Calculated properties

Within DFT (r2SCAN), Ni3Mn3Ga2 (Pmmm) (remark: not the ground state; doubtful) is found to have an energy of formation of -0.3 eV/atom. La2Mo2C3 (C2/m) (using the Y2Mo2C3 cell parameters) was studied in DFT-PBEsol, where its calculated band gap equals 0.0 eV. In2Al4N5As (P3m1) (using the Ga2Al4N5As cell parameters) was studied in r2SCAN+rVV10, where its density of states within about 0.4 eV of the Fermi level equals 0.079 states/eV per atom. Hf2Cu2GeSiSb2 (P-4m2) was studied in PET-OMat-S (machine-learned potential) (remark: without LO-TO splitting), where its top optical phonon equals 280 cm-1. SrMoO4 (strontium molybdate(VI)) (I41/a) (at p = 16 GPa) was studied in hybrid DFT (HSE06), where its calculated band gap equals 5.4 eV. Within hybrid DFT (HSE06), NiPd5Si3 (I-4m2) (-0.5% axial strain in the [100] direction) is found to have a density of states within about 0.2 eV of the Fermi level of 0.346 states/eV per atom, an energy relative to the unstrained cell of 0.170 meV/atom and a uniaxial stress, positive in tension of -0.820 GPa. Xe (xenon) (Fm-3m) was studied in GLLB-SC (remark: doubtful: the result may owe much to the strain of another method's geometry), where its mean electron mass equals 0.48 m_e. Within BLYP, La3IrNi2Pb3 (P-62m) ((0001) biaxial strain, ε = -2.25%) is found to have a density of states within about 0.2 eV of the Fermi level of 0.537 states/eV per atom. Within hybrid DFT (HSE06), La2Zr2S7 (Fd-3m) is found to have a calculated band gap of 2.3 eV. Within DFT (LDA), CsInCl3 (R-3) (remark: doubtful: it includes the strain energy of another functional's geometry) is found to have an energy of formation of -1.6 eV/atom. Measurements on C20H10N2 (P-1) at ambient pressure find a volume of 10.24 Å³/atom (100 K, diffraction). C20H10N2 (P-1) (at 6 GPa) was studied in PBEsol+D3, where its volume equals 8 Å³/atom. Within PET-OMat-S (machine-learned potential), KRbCd2Rh2Cl12 (C2) is found to have a bulk modulus of 17 GPa. Within DFT-PBEsol, Fe3Co6Ni2Pd4 (P1) is found to have an energy of formation of 0.1 eV/atom. ordered CdS0.6Te0.4 (Imm2) ((010) biaxial strain, ε = +1.5%) was studied in DFT (r2SCAN) (remark: doubtful: two programs disagree under PBEsol), where its energy relative to the unstrained cell equals 2.820 meV/atom. C2H6N10S2 (P-1) (at p = 6 GPa) was studied in r2SCAN+D3(BJ)-ATM, where its volume equals 9 Å³/atom. C10H2I2O2S2 (P21/c) (at p = 3 GPa) was studied in rVV10, where its hole mass (harmonic mean over directions) equals 1.526 m_e. Within EAM (force field), AgPtAu6 (I4/mmm) ((110) biaxial strain, ε = +0.75%) is found to have an energy relative to the unstrained cell of 1.010 meV/atom and a mean in-plane stress, positive in tension of 1.297 GPa. Within SCAN, MgCdZn2O4 (R3m) ((11-20) biaxial strain, ε = +1%) is found to have a mean electron mass of 0.20 m_e. Sc3TaCo4 (P4/mmm) was studied in DFT-PBEsol, where its energy of formation equals -0.3 eV/atom. NaAlSnPbO6 (R3) was studied in hybrid DFT (HSE06), where its volume equals 12 Å³/atom. Ca2MnO3 (Immm) (+2.4% uniaxial strain along [010]) was studied in PET-OMat-S (machine-learned potential), where its energy relative to the unstrained cell equals 3.433 meV/atom and its uniaxial stress, positive in tension equals 3.384 GPa. LiAuF2 (R-3m) was studied in hybrid DFT (HSE06), where its calculated band gap equals 2.3 eV. As measured, CdS (P63mc) has a Poisson's ratio of 0.364 (isotropic average of measured elastic constants) and a transverse speed of sound of 1.8 km/s (300 K). As measured, CdS (hexagonal, P63mc) has a shear modulus of 15 GPa (polycrystal, 293 K) and a Young's modulus of 42 GPa (polycrystal, 293 K). As measured, CdS (wurtzite, P63mc) has a hole mass of 0.8 m_e and a longitudinal speed of sound of 4.24 km/s. Within DFT (r2SCAN), hawleyite (cadmium(II) sulfide) is found to have a hole mass (harmonic mean over directions) of 0.349 m_e, a shear modulus (Hill average) of 17.18 GPa, a Young's modulus (Hill average) of 47.09 GPa, a Poisson's ratio (Hill average) of 0.370, a longitudinal speed of sound in a polycrystal of 4.211 km/s and a transverse speed of sound in a polycrystal of 1.911 km/s. Within DFT (r2SCAN), AuGaS2 (I-42d) is found to have an onset of strong absorption (10 per μm) of 2.160 eV, a reflectance at 589 nm of 28.08 % and a refractive index at 193 nm of 2.466. RbLiHgTe2 (I-4m2) was studied in DFT (r2SCAN), where its lowest optical phonon at the zone centre (negative if imaginary) equals 43.19 cm⁻¹. Within r2SCAN+D3(BJ), TiMo3S6Te2 (P3m1) ((0001) biaxial strain, ε = +0.8%) is found to have a density of states within about 0.4 eV of the Fermi level of 0.222 states/eV per atom, an energy relative to the unstrained cell of 1.640 meV/atom and a mean in-plane stress, positive in tension of 1.751 GPa. Within DFT (r2SCAN), Sr3PbHf2O9 (P-3m1) (remark: doubtful) is found to have a hole mass (harmonic mean over directions) of 1.233 m_e. SrAg3Al2 (P6/mmm) (-3% axial strain in the [0001] direction) was studied in DFT (r2SCAN), where its lattice constant a equals 5.868 Å, its lattice constant c equals 4.138 Å, its density equals 6.260 g/cm³, its mean distance to the nearest neighbour equals 2.793 Å, its shortest distance from Ag to its first shell of neighbours equals 2.674 Å and its longest distance from Ag to its first shell of neighbours equals 2.934 Å. CuAuSn (I4/mmm) (+3% biaxial strain in the (001) plane) was studied in HSE12s, where its calculated band gap equals 0.0 eV. Within DFT-PBEsol, LiNiGa6 (P4/mmm) is found to have a density of states within about 0.2 eV of the Fermi level of 0.314 states/eV per atom. Mg2RuH6 (Fm-3m) was studied in DFT (LDA) (remark: doubtful), where its hole mass (harmonic mean over directions) equals 8.485 m_e. SrLa2PbO6 (R-3) was studied in hybrid DFT (HSE06), where its energy of formation equals -2.6 eV/atom.